Calculations on GaBN2 in P-62m with rev-vdW-DF2 yield a V/N of 12 Å³ per atom.
With rigid-ion Morse (force field), we obtain for alpha-quartz SiO2 in P3_221 a V/N of 13 Å³ per atom. As measured, it has a volume of 12.55 Å³/atom (diffraction).
With PET-OMat-S (machine-learned potential), we obtain for CoNiSi4 in P4/mmm a V/N of 13 Å³ per atom.
With PBE+D3(BJ), we obtain for SbB5N6 in Amm2 a V/N of 11 Å³ per atom.
Calculations on V3S2 in R32 with DFT-LDA yield a V/N of 14 Å³ per atom.
Calculations on Tl2Ga2SeTe3 in Pmm2 (at 4.5 GPa) with PET-OMat-S (machine-learned potential) yield a V/N of 26 Å³ per atom.
With MACE-MPA-0 (machine-learned potential), we obtain for SnZnO2 in P4/mmm a V/N of 14 Å³ per atom.
Calculations on AuAlN2 in R3m with rSCAN yield a V/N of 12 Å³ per atom.
Calculations on Cu3TeS3Cl in R3m (-0.5% biaxial strain in the (11-20) plane) with DFT (PBE) yield a V/N of 20 Å³ per atom. As measured, unstrained Cu3TeS3Cl (R3m) has a volume of 20.34 Å³/atom (293 K, diffraction).
Calculations on ordered InSe0.25S0.75 in Pm with PBE+D3(BJ) yield a V/N of 24 Å³ per atom.
With PET-OMAD-S (machine-learned potential), we obtain for ordered Hf0.5Ti0.5B in R-3m a V/N of 13 Å³ per atom.
With DFT (PBEsol), we obtain for LaYO3 in P3m1 (+2% uniaxial strain along [11-20]) a V/N of 15 Å³ per atom.
With MEAM (force field), we obtain for L11 PtCu a V/N of 14 Å³ per atom.
With r2SCAN meta-GGA, we obtain for Ge4S2SeTe in C2/m a V/N of 22 Å³ per atom.
With GFN1-xTB (tight binding), we obtain for GeSi7C7Sn in P3m1 (-0.5% uniaxial strain along [0001]) a V/N of 13 Å³ per atom.
Calculations on LiAsF6 in R-3 (+0.8% biaxial strain in the (0001) plane) with DFT (PBEsol) (remark: doubtful: two programs disagree under PBEsol) yield a V/N of 12 Å³ per atom.
With PET-OMAD-S (machine-learned potential), we obtain for ordered Si0.5Ge0.5 in I-4m2 a V/N of 17 Å³ per atom.
With MACE-MPA-0+D3(BJ) (machine-learned potential), we obtain for SrSnO3 in Imma (+0.75% biaxial strain in the (001) plane) a V/N of 14 Å³ per atom. Experimentally, unstrained SrSnO3 (Pnma) has a volume of 13.07 Å³/atom (diffraction).
Calculations on NaLiGa2Te4 in P-42_1m with PET-MAD-S 1.6 (machine-learned potential) (remark: doubtful: it relaxed to a cell whose proportions differ from the given one's by over 8%) yield a V/N of 32 Å³ per atom.
Calculations on SnZnS2 in P-6m2 (at 0.5 GPa) with optB88-vdW yield a V/N of 27 Å³ per atom.
Calculations on YInN2 in P4/mmm (at 3 GPa) with DFT (PBE) yield a V/N of 14 Å³ per atom.
With r2SCAN meta-GGA, we obtain for CaF2 in Fm-3m (+2% biaxial strain in the (001) plane) a V/N of 14 Å³ per atom. Experiment gives unstrained CaF2 (Fm-3m) a volume of 13.59 Å³/atom (298 K, diffraction).
Calculations on NbMoS4 in P-3m1 with GFN1-xTB (tight binding) (remark: doubtful: it relaxed to a cell whose proportions differ from the given one's by over 8%) yield a V/N of 17 Å³ per atom.
With DFT (PBEsol), we obtain for MgZnO2 in P-4m2 (at 12 GPa) a V/N of 11 Å³ per atom.
Calculations on Cu4SnBi10 in R3m with DFT (PBE) (remark: doubtful: the cell's symmetry or starting geometry may have kept it from a lower structure) yield a V/N of 38 Å³ per atom.
Calculations on WMoS2Se2 in P-6m2 (-1.5% biaxial strain in the (0001) plane) with PET-OMAD-S+D3(BJ) (machine-learned potential) yield a V/N of 17 Å³ per atom.
Calculations on ferroelectric orthorhombic ZrO2 (-0.5% biaxial strain in the (001) plane) with rigid-ion Morse (force field) yield a V/N of 11 Å³ per atom. In experiments on unstrained ZrO2 (Pca21), the volume is 11.28 Å³/atom (diffraction).
With DFT (PBEsol), we obtain for TiNbRu2 in P4/mmm a V/N of 15 Å³ per atom.
Calculations on BaZnOS in Cmcm with MACE-MPA-0 (machine-learned potential) yield a V/N of 20 Å³ per atom. Measurements on BaZnOS (Cmcm) find a volume of 19.47 Å³/atom (240 K, diffraction).
Calculations on rock-salt TiN (+1% uniaxial strain along [001]) with DFT-LDA yield a V/N of 9 Å³ per atom. Experiment gives unstrained TiN (Fm-3m) a volume of 9.49 Å³/atom (diffraction).
With MACE-MPA-0 (machine-learned potential), we obtain for In6GeS in P-6m2 (at 1 GPa) a V/N of 30 Å³ per atom.
Calculations on WRuIr2O8 in Cmmm (-1% biaxial strain in the (010) plane) with DFT (PBE) yield a V/N of 11 Å³ per atom.